Computed values

Crystal  Symmetry  System  Method  Remark  Result  measured
CdSnO2  P21/m  -  LDA  -  formation energy per atom -1.30 eV per atom  -
MgGeNP  P3m1, trigonal  -  PBEsol  -  θ<sub>D</sub> from the mean sound velocity 438.3 K  -
K2SiF6  Fm-3m  -0.5% biaxial strain in the (111) plane  LDA  without LO-TO splitting  highest-frequency Γ mode without LO–TO splitting 748 cm⁻¹  unstrained K2SiF6 (Fm-3m): highest zone-centre phonon = 740 cm⁻¹ (powder, infrared absorption in Nujol mull)
CsLiO  Cmcm, orthorhombic  -  MACE-MPA-0 (machine-learned potential)  doubtful: it relaxed to a cell whose proportions differ from the given one's by over 8%  bulk elastic modulus 15 GPa  -
Ta<sub>2</sub>C<sub>3</sub>  Pnma, orthorhombic  -  PET-OMAD-S (machine-learned potential)  -  bulk elastic modulus 244 GPa  -
ordered SrHf<sub>0.5</sub>Zr<sub>0.5</sub>O<sub>3</sub>  P4/mmm, tetragonal  at 20 GPa  WC  doubtful  directional harmonic mean hole mass ⟨1/m<sub>h</sub>*⟩⁻¹ 1.135 mₑ  -
HfZrNbN<sub>3</sub>  P3m1, trigonal  +4.5% uniaxial strain along [0001], other dimensions held  PET-OMAD-S (machine-learned potential)  -  energy relative to the unstrained structure 25.75 meV/atom; uniaxial normal stress (compression negative) 15.27 GPa  -
NbCrN<sub>2</sub>  P-6m2, hexagonal  -  MS2  -  cell volume per atom 9.6 Å³ per atom  -